NiRu2W in I4/mmm (keeping the WCo2Ni lattice) was studied in r²SCAN (remark: without LO-TO splitting), where its highest Γ-point phonon frequency equals 292 cm^-1.

CuMnNi2 in C2/c was studied in LDA (remark: not the ground state; doubtful: it includes the strain energy of another functional's geometry), where its mixing energy relative to NiCu and NiMn in the Pmmn structure equals 144.8 meV per atom.

VFe4AlSi2 in R-3m was studied in HSE06, where its calculated minimum vertical band gap equals 1.730 eV.

ZnNiPdSr in R3m was studied in HSE06, where its calculated bandgap equals 0.00 eV.

PdLi5 in P-62m was studied in HSE06, where its N(E) within ~0.2 eV of EF equals 0.296 states/eV per atom.

PtMg2O4 in Cmmm was studied in SevenNet-l3i5 (machine-learned potential), where its lowest optical phonon frequency at Γ (imaginary shown as negative) equals 126.8 cm^-1.

InAuSe2 in P1 was studied in PBEsol, where its volume per atom equals 25.7 Å^3/atom.

Within SCAN, SnFeMn2 in F-43m is found to have a net magnetic moment μ of 2.34 μB per atom. When SnFeMn2 (alloy, P63/mmc) is measured, the saturation moment per atom is 1.045 μB (5 K, neutron powder diffraction).